Simulation summary

* ordered Hf0.5Zr0.5O2 in Cmmm: PBE0@PBE calculated E_g 6.37 eV
* Mn3Ni in Pm-3m: DFT (r2SCAN) (remark: not the ground state) magnetic moment 2.17 Bohr magnetons per atom
* Cs2SiF6 in Fm-3m, at 10 GPa: DFT (PBEsol) cell parameter a 8.123 Å, crystallographic density D_x 5.056 g/cm³, mean NN distance 1.970 Å, shortest Cs nearest-neighbour distance 2.890 Å, largest Cs–ligand distance in the first coordination shell 2.890 Å, ΔV/V -22.28 %; vs experiment: Cs2SiF6 (K2PtCl6 type (J1_1), Fm-3m) at ambient pressure: a = 8.89 Å
* tungsten diselenide, isolated sheet: DFT (PBE) electron affinity 3.55 eV
* PtPdGe2 in Pmc2_1: SevenNet-l3i5 (machine-learned potential) average volume per atom 16.8 Å^3/atom
* TiSi3C4 in P3m1, uniaxially strained by -3% along [11-20]: DFT-LDA average volume per atom 10.6 Å^3/atom
* ordered Al0.25Ga0.75P0.75As0.25 in Cm: GFN1-xTB (tight binding) average volume per atom 22.4 Å^3/atom
* ordered GaAs0.25P0.75 in P-43m: PBE+D4 harmonic average of the effective mass of holes over crystal directions 0.175 m_0
* HfTeF2 in P4/mmm, (001) plane strained biaxially by +2%: TPSS calculated E_g 0.31 eV
* BeZnSeTe in P3m1: WC electron band mass 0.19 m_0
* B2 CoFe, (001) plane strained biaxially by -1.2%: DFT (PBEsol) average volume per atom 10.9 Å^3/atom; vs experiment: unstrained CoFe (Pm-3m): volume 11.66 Å³/atom (diffraction)
* orthorhombic ZnSb in Pbca, at 2 GPa: DFT (PBEsol) (remark: doubtful: the gap is so narrow that the bands may be crossed or inverted) calculated E_g^dir 0.471 eV
* ordered GaP0.25As0.5Sb0.25 in R3m: GFN1-xTB (tight binding) G_VRH 25.84 GPa, Young's modulus (Voigt–Reuss–Hill average) 67.61 GPa, stiffness matrix element C11 95.24 GPa, stiffness matrix element C12 44.72 GPa, stiffness matrix element C13 33.73 GPa, stiffness matrix element C33 114.5 GPa
* Ba4PbSn5O15 in P4/mmm, (001) plane strained biaxially by +1%: PET-OMAD-S (machine-learned potential) average volume per atom 14.1 Å^3/atom
* CaCoOS in Cmcm: MACE-MPA-0 (machine-learned potential) average volume per atom 16.3 Å^3/atom
* Ga4Sb3As in P-43m: MACE-MPA-0 (machine-learned potential) average volume per atom 28.3 Å^3/atom